Computed values

Compound, Space group, System, Functional, Remark, Result, experimental value
cubic CsHgCl3, -, -, r²SCAN, without LO-TO splitting, highest optical phonon frequency at Γ 216 cm⁻¹, -
Ag2HfSO6, Fm-3m, at 2.5 GPa, HSE, -, computed E_gap 3.89 eV, -
V2Os, P-3m1, -, LDA, -, average DOS within approximately ±0.2 eV of the Fermi level 0.663 states/eV per atom; Fermi velocity averaged over the Fermi surface 4.745 10⁵ m/s, -
CdI2-type ZrTe2, -, +1.2% shear deformation between [11-20] and [1-100], GGA-PBEsol, -, average DOS within approximately ±0.2 eV of the Fermi level 0.322 states/eV per atom; Fermi velocity averaged over the Fermi surface 4.604 10⁵ m/s, -
cubic LiBa4Bi3O12, Im-3m, +1% uniaxial deformation along [111], B3PW91, -, computed lowest direct band-gap energy E_dir 2.370 eV, -
orpiment (As2S3), -, -, GW (G0W0@HSE06), -, computed lowest direct band-gap energy E_dir 3.304 eV, "As2S3 (phase not stated): smallest direct gap = 2.9 eV (single crystal, 10 K, strong direct-transition edge, optical absorption)"
tetragonal Mg2Mo4NiRh5, I4/mmm, +1% (001) biaxial strain, r²SCAN, doubtful, elastic strain energy 2.891 meV per atom, -
Ba2ZnP2, Cmc21, -, r²SCAN, -, ΔE_f -1.08 eV per atom, -
tetragonal Tl2TeO2F4, I4/m, -, GGA-PBEsol, -, lowest zone-center optical phonon frequency (negative if imaginary) 43.73 cm⁻¹, -
orthorhombic WB4, Immm, +3.38% shear deformation between [100] and [010], LDA, -, average DOS within approximately ±0.2 eV of the Fermi level 0.085 states/eV per atom, -
tetragonal CaRuFeP2, I-4m2, -, GGA-PBEsol, -, ΔE_f -0.93 eV per atom, -
MgHg2WN4, I-42m, -, mBJ, -, hole conductivity effective mass (directional harmonic mean) 3.193 m₀, -
rhombohedral CoAu2AgIn2, R3m, -, HSE, -, average DOS within approximately ±0.2 eV of the Fermi level 0.373 states/eV per atom; degree of spin polarisation around E_F -2.73 %; largest single-site spin moment (m_max) 2.097 Bohr magnetons, -
orthorhombic Cs3TaO4, Imm2, -, GGA-PBEsol, -, computed lowest direct band-gap energy E_dir 3.417 eV, -
orthorhombic BeZnSeTe, Pmm2, -3% (010) biaxial strain, GGA-PBEsol, -, average volume per atom 21.3 A^3/atom, -
rhombohedral MgIn2HfO6, R-3, -, TPSS, -, average volume per atom 12.6 A^3/atom, -
tetragonal MgIn2SiN4, I-42m, -, M06-SX, -, computed E_gap 2.83 eV, -
orthorhombic NiZn2O4, Imma, "-2.25% equibiaxial strain in (010), other strain components zero", PBEsol+DMFT, -, largest persistent d-electron local moment in the paramagnet 0.323 Bohr magnetons; largest equal-time local magnetic moment of any d shell 1.232 Bohr magnetons; quasi-particle mass in units of the bare band mass 1.268, -
Se, C2/c, at 8 GPa, rev-vdW-DF2, -, average volume per atom 21.8 A^3/atom, "Se (P21/c) at ambient pressure: volume = 29.25 Å³/atom (150 K, diffraction)"
cubic TiBi, P2_13, -, GGA-PBEsol, -, average volume per atom 20.9 A^3/atom, -
tetragonal CaAg2GeS4, I-42m, -0.5% uniaxial deformation along [001], HSE, -, lattice constant a 7.002 angstrom; cell parameter along the c axis 7.137 angstrom; crystal density 4.334 g/cm³; average nearest-neighbor distance 2.398 angstrom; shortest bond length from S to its first coordination sphere 2.211 angstrom; longest S–neighbour distance in the first coordination sphere 2.211 angstrom, -
Cs2RbScF6, Fm-3m, -, BLYP, -, ΔE_f -3.66 eV per atom, -
monoclinic ordered Mg0.25Cd0.75Se, C2/m, -, WC, doubtful: it includes the strain energy of another functional's geometry, ΔE_f -0.71 eV per atom, -
rhombohedral MgIrZn2O6, R3, pressure: 5 GPa, MN15-L, -, computed E_gap 0.00 eV, -